Computed values

Q: What does r²SCAN give for orthorhombic IrOsO4 [Pmmm]?
A: The net spin moment is 0.0 μB/atom.

Task: estimate the HSE06 result for monoclinic KBPO4F [Cc].
Answer: calculated smallest direct gap 8.17 eV

Q: What does PBE give for D03 trimanganese silicide?
A: The cell volume per atom is 11 Å3/atom.
In experiments on Mn3Si (Fm-3m), the volume is 11.67 Å³/atom (diffraction).

Q: What does PBE give for lithium borohydride phase III?
A: The cell volume per atom is 9 Å3/atom.

Q: What does HSEsol give for cubic perovskite cesium lead chloride?
A: The E_f is -1.6 eV per atom.

Q: What does PBE give for TiReOsSi [F-43m]?
A: The calculated bandgap is 0.0 eV.

Task: estimate the HSE06 result for Cs2AgAuBr6 [I4/mmm].
Answer: calculated bandgap 0.8 eV

Q: What does r2SCAN+rVV10 give for monoclinic Tl2Pt3SeS3 [Cm]?
A: The cell volume per atom is 21 Å3/atom.

Task: estimate the r²SCAN result for rock-salt cesium hydride [Fm-3m].
Answer: E_f -0.3 eV per atom
Experiment gives it a formation enthalpy of -13.48 kcal/mol (298 K, dissociation pressure).

Q: What does r2SCAN+U give for ZnMnO2 [P3m1]?
A: The site magnetic moment (max.) is 3.98 Bohr magnetons, the saturation magnetization is 0.00 T and the energy change from FM to the most stable non-FM ordering is -111 meV per magnetic atom.

Q: What does r²SCAN give for tetragonal LaMn2Au4 [I4/mmm]?
A: The density is 12.66 g cm⁻³, the energy above the lowest-energy combination of other phases is -19 meV per atom, the cohesive energy is 4.05 eV per atom and the DOS at EF is 0.56 per eV per atom.

Q: What does r2SCAN+U give for tetragonal SrLaCrO4 [I4mm]?
A: The cell volume per atom is 13 Å3/atom.

Q: What does r²SCAN give for rhombohedral ordered Rb0.5Na0.5RuO3 [R3]?
A: The site magnetic moment (max.) is 1.37 Bohr magnetons and the saturation magnetization is 0.00 T.

Q: What does PBE give for NaOH [R-3]?
A: The cell volume per atom is 16 Å3/atom.
In the lab, NaOH (P21/m) shows a volume of 10.98 Å³/atom (diffraction).

Q: What does r2SCAN+U give for 4H-BaCrO3?
A: The density is 6.14 g cm⁻³, the energy above the lowest-energy combination of other phases is 60 meV per atom and the DOS at EF is 0.60 per eV per atom.

Q: What does HSE06 give for orthorhombic KFeO2 (potassium ferrite) [Ima2]?
A: The average altermagnetic spin splitting (HSE06) is 0.055 eV.

Task: estimate the r2SCAN+rVV10 result for triclinic CsCoTe2 [P-1].
Answer: density 5.20 g cm⁻³, energy above the lowest-energy combination of other phases 88 meV per atom and cohesive energy 3.23 eV per atom

Task: estimate the PBE result for LiMgAuSn [F-43m].
Answer: E_f -0.3 eV per atom

Q: What does r²SCAN give for monoclinic K3Rh5Te10 [C2/m]?
A: The cell volume per atom is 31 Å3/atom.

Task: estimate the r²SCAN result for cubic Nb4Ir4Be3Ga4 [P-43m].
Answer: calculated bandgap 0.0 eV

Task: estimate the r²SCAN result for Na2FeO3 [C2/m].
Answer: site magnetic moment (max.) 3.06 Bohr magnetons, saturation magnetization 0.00 T and energy change from FM to the most stable non-FM ordering -42 meV per magnetic atom

Q: What does r²SCAN give for cubic Cu4MnSe4 [P-43m]?
A: The net spin moment is 0.0 μB/atom.

Q: What does PBE give for monoclinic KCr3S5 [C2/m]?
A: The cell volume per atom is 19 Å3/atom.

Task: estimate the HSE06 result for triclinic Li2Zn2W3O12 [P1].
Answer: calculated bandgap 5.2 eV

Q: What does PBE give for hexagonal GdZnIn [P63mc]?
A: The net spin moment is 0.0 μB/atom.

Task: estimate the r2SCAN+U result for cubic AcCrO3 [Pm-3m].
Answer: cell volume per atom 12 Å3/atom

Q: What does r2SCAN+rVV10 give for Cu2HgS2 [C2/m]?
A: The net spin moment is 0.0 μB/atom.

Q: What does r2SCAN+U give for orthorhombic Co6OF11 [Amm2]?
A: The cell volume per atom is 11 Å3/atom.

Q: What does r2SCAN+rVV10 give for spinel HgAl2S4?
A: The density is 4.67 g cm⁻³, the energy above the lowest-energy combination of other phases is -17 meV per atom and the cohesive energy is 3.92 eV per atom.
In experiments on it, the density is 4.68 g/cm³ (spinel, metastable high-pressure phase, X-ray density).

Q: What does PBEsol give for K2PH2 [Imm2]?
A: The calculated bandgap is 1.1 eV.

Task: estimate the r²SCAN result for cubic CrTh2ReN6 [Fm-3m].
Answer: density 11.17 g cm⁻³, cohesive energy 6.23 eV per atom and DOS at EF 0.12 per eV per atom

Q: What does r2SCAN+D4 give for SbAsO3 [P21/c] (orbitals: As O Sb)?
A: The calculated difference between the minimum direct gap and the fundamental band gap of the freestanding monolayer is 0.16 eV, the monolayer ionization potential is 5.79 eV, the vacuum-level shift from one side of a freestanding layer to the other is 0.00 eV, the calculated band gap increase from bulk to freestanding monolayer is 0.64 eV and the total magnetic moment per area of an isolated single layer is 0 μB per nm².